Simulation summary

sillenite-type Bi₁₂TiO₂₀ / LAK / average volume per atom: 17.0 Å³ per atom [measured: volume 16.09 Å³/atom (293 K, diffraction)]
magnesium iron oxide (MgFe₂O₄) [No. 74] / r2SCAN+D4 / average volume per atom: 10.3 Å³ per atom [measured: MgFe2O4 (P4122): volume 9.98 Å³/atom (diffraction)]
pyrite-type RhSe₂ / r2SCAN-L / average volume per atom: 18.8 Å³ per atom [measured: volume 17.84 Å³/atom (diffraction)]
B2 ScAg [Pm-3m] / AM05 / average volume per atom: 19.4 Å³ per atom [measured: volume 19.86 Å³/atom (diffraction)]
cadmium thiogallate (CdGa₂S₄) / GGA-PBEsol / average volume per atom: 22.2 Å³ per atom [measured: volume 22.37 Å³/atom (diffraction)]
Mn3O4 [I41/amd] / revTPSS / average volume per atom: 11.1 Å³ per atom [measured: volume 11.16 Å³/atom (diffraction)]
C15 ZrFe2 [Fd-3m] / r2SCAN0 / average volume per atom: 15.9 Å³ per atom [measured: volume 14.83 Å³/atom (diffraction)]
lithium iodide (LiI) [No. 225] / rev-vdW-DF2 / average volume per atom: 26.5 Å³ per atom [measured: volume 27.00 Å³/atom (diffraction)]
Li₂SO₄·H₂O [No. 4] / r²SCAN / average volume per atom: 10.3 Å³ per atom [measured: volume 10.33 Å³/atom (diffraction)]
PdGa [P213] / rev-vdW-DF2 / average volume per atom: 15.0 Å³ per atom [measured: volume 14.68 Å³/atom (295 K, diffraction)]
rock salt UO / r2SCAN0 / average volume per atom: 14.7 Å³ per atom [measured: volume 14.89 Å³/atom (diffraction)]
perovskite KMgF₃ / revPBE / average volume per atom: 14.0 Å³ per atom [measured: volume 12.67 Å³/atom (diffraction)]
alpha-SnS [Pnma] / revPBE / average volume per atom: 27.5 Å³ per atom [measured: volume 24.19 Å³/atom (diffraction)]
Tl₂SeO₄ [No. 62] / vdW-DF2 / average volume per atom: 20.8 Å³ per atom [measured: volume 18.84 Å³/atom (291 K, diffraction)]
1T-NiTe2 [P-3m1] / OFR2 / average volume per atom: 22.3 Å³ per atom [measured: volume 22.94 Å³/atom (diffraction)]
thallium oxide (Tl₂O) [No. 166] / HSE / average volume per atom: 24.1 Å³ per atom [measured: volume 22.51 Å³/atom (diffraction)]